Calculations on emplectite CuBiS2 (-1.6% uniaxial deformation along [001]) with PBEsol yield an E_strained − E_unstrained of 0.982 meV/atom and an applied uniaxial stress (σ > 0 for tension) of -0.922 GPa.
With PET-OMAD-S (machine-learned potential), we obtain for CuAgZnTiS4 (space group I-4) a lowest zone-centre optic mode frequency (negative when imaginary) of 68.54 cm^-1.
Calculations on KLiO (space group Cmce) with r2SCAN (remark: without LO-TO splitting) yield a maximum zone-center phonon frequency (no LO-TO splitting) of 677 cm^-1.
With HSE06, we obtain for fcc copper (+2% uniaxial deformation along [110], cell otherwise fixed) a computed bandgap energy of 0.00 eV. In experiments on unstrained Cu (Fm-3m), the band gap is 0 eV (a metal, no gap).
With HSE06, we obtain for BaAg2SiSe2S2 (space group Fmm2) a formation energy of -0.98 eV/atom.
With r2SCAN, we obtain for Sc2MoAl2Ga (space group C2/m) (+5.4% shear strain between [010] and [100]) a DOS near E_F (about ±0.2 eV) of 0.702 states/eV per atom, an E_strained − E_unstrained of 13.76 meV/atom and a shear stress of 4.582 GPa.
With LAK, we obtain for Hf5Ta3V4 (space group I4mm) a DOS near E_F (about ±0.4 eV) of 1.171 states/eV per atom.
With PBEsol, we obtain for Cs2SrZn2SeS3 (space group Cm) a m_h* (harmonic average over directions) of 0.730 m0, a Voigt–Reuss–Hill shear modulus of 16.84 GPa, an aggregate Young's modulus Y (VRH) of 42.05 GPa, a max. Γ phonon freq. (computed cell) of 313.3 cm^-1, a mixing energy relative to Cs2SrZn2Se4 and Cs2SrZn2S4 in the C2/m structure of -1.507 meV/atom and a polycrystalline Poisson's ratio ν (Hill average) of 0.248.
Calculations on CoPt2Al4 (space group R-3m) with r2SCAN yield a formation energy of -0.93 eV/atom.
With RPA@r2SCAN, we obtain for IrRhAgGa (space group F-43m) a formation energy of -0.02 eV/atom.
Calculations on Y2Au2Ga (space group Cmmm) with HSE06 yield a DOS near E_F (about ±0.2 eV) of 0.440 states/eV per atom.
Calculations on CsAgMgTe2 (space group I-4m2) (+1.5% uniaxial deformation along [100]) with PBEsol (remark: without LO-TO splitting) yield a maximum zone-center phonon frequency (no LO-TO splitting) of 250 cm^-1.
With PBEsol, we obtain for aluminum niobate (space group Pnc2) an ε(0) of 23.2. In the lab, AlNbO4 (C2/m) shows a static permittivity of 12 (ceramic, at microwave frequency).
Calculations on Na2RhO2F (space group P-3m1) with r2SCAN (remark: without LO-TO splitting) yield a maximum zone-center phonon frequency (no LO-TO splitting) of 529 cm^-1.
With HSE06, we obtain for NbCdGa2 (space group P4/mmm) a DOS near E_F (about ±0.2 eV) of 0.455 states/eV per atom and an avg. Fermi velocity v_F of 5.441 10⁵ m/s.
With PET-OMat-S (machine-learned potential), we obtain for α-tungsten trioxide (space group P4/nmm) (sheared by +3% between the [001] and [110] axes) an E_strained − E_unstrained of 3.053 meV/atom and a shear stress of 2.075 GPa.
Calculations on SnGe8Si3 (space group P3m1) with r2SCAN yield a lowest zone-centre optic mode frequency (negative when imaginary) of 41.91 cm^-1.
Calculations on ordered CaI0.5Cl1.5 (space group Cm) with PET-MAD-S 1.6+D3(BJ) (machine-learned potential) yield a Voigt–Reuss–Hill shear modulus of 8.58 GPa, an aggregate Young's modulus Y (VRH) of 21.57 GPa, a max. Γ phonon freq. (computed cell) of 282.1 cm^-1, a mixing energy relative to CaI2 and CaCl2 in the R-3m structure of 11.25 meV/atom and a polycrystalline Poisson's ratio ν (Hill average) of 0.257.
Calculations on La4Zn3Ga (space group R-3m) with r2SCAN yield a volume of 26.5 Å³/atom.
Calculations on Hf3TiBi2P2 (space group P3m1) with HSE06 yield a volume of 20.5 Å³/atom.
Calculations on SrIr2As2 (space group I4/mmm) (lattice parameters set to SrNi2As2 values) with HSE06 (remark: doubtful: it relaxed to a cell whose proportions differ from the given one's by over 8%) yield a DOS near E_F (about ±0.2 eV) of 0.581 states/eV per atom.
Calculations on CdSnZn2Te4 (space group I-4) with r2SCAN (remark: without LO-TO splitting) yield a maximum zone-center phonon frequency (no LO-TO splitting) of 171 cm^-1.
Calculations on PdNi2Ga (space group P4/mmm) with rMS-RPBEl yield a volume of 12.4 Å³/atom.
Calculations on Rh3PdGa2 (space group P2/m) with LDA (remark: doubtful: it includes the strain energy of another functional's geometry) yield a formation energy of -0.45 eV/atom.